First-principles data

compound & space group & theory & remark & result & expt. \\
\hline
Sr2CuO3 (distrontium cuprate) & Immm, #71 & r2SCAN & - & unit-cell parameter a 3.510 Å; lattice parameter b 3.927 Å; lattice constant c 12.60 Å; calculated density 5.486 g/cm^3; average nearest-neighbor distance 2.134 Å & a = 3.503, b = 3.916, c = 12.716 Å (diffraction, on the paper's own axes) \\
ZrZnGa2 & P4/mmm, #123 & r2SCAN & without LO-TO splitting & highest phonon wavenumber at q = 0 (without LO–TO splitting) 242 1/cm & - \\
AgGaS2 (silver gallium sulfide) & R3m, #160 & LDA & - & min. optical phonon freq. at Γ (imag. as negative) 16.34 1/cm & - \\
CsRbAuI & F-43m & PET-MAD-S 1.6+D3(BJ) (machine-learned potential) & without LO-TO splitting & highest phonon wavenumber at q = 0 (without LO–TO splitting) 77 1/cm & - \\